Within SevenNet-l3i5+D3(BJ) (machine-learned potential), LiH2N in P-421m (remark: without LO-TO splitting) is found to have a highest phonon wavenumber at q = 0 (without LO–TO splitting) of 3369 cm⁻¹. In the lab, LiH2N (I-4) shows a highest zone-centre phonon of 3332 cm⁻¹ (asymmetric N-H stretch).

Within LDA, Ge2TeSe in Pm is found to have a volume of 23.7 Å³/atom.

ZnPdLaGe2 in I-4m2 (+2% equibiaxial strain in (110), other strain components zero) was studied in MS2, where its N(E) within ~0.2 eV of E_F equals 0.257 states/eV per atom.

Within HSEsol, CaRhGeSi2 in I4mm (remark: without LO-TO splitting) is found to have a highest phonon wavenumber at q = 0 (without LO–TO splitting) of 381 cm⁻¹.

MoWZrN2 in Cc was studied in r2SCAN, where its unit-cell edge length a equals 8.883 Å, its lattice constant b equals 5.251 Å, its lattice parameter c equals 5.994 Å, its ρ equals 10.84 g/cm3, its average nearest-neighbour interatomic distance equals 2.097 Å and its β (conventional cell) equals 119.0 degrees.

HfZnO3 in R3c was studied in HLE16 (remark: doubtful), where its conduction-band effective mass equals 1.84 mₑ.

Within SCAN, Hg3CdSSeTe2 in Amm2 (remark: doubtful: it includes the strain energy of another functional's geometry) is found to have a mixing energy relative to Hg4SSeTe2 and Cd4SSeTe2 in the Amm2 structure of -2.854 meV per atom.

Within r2SCAN, scandium sesquitelluride (Sc2Te3) in P2_1/m is found to have a reciprocal of the direction-averaged inverse hole effective mass of 0.244 mₑ.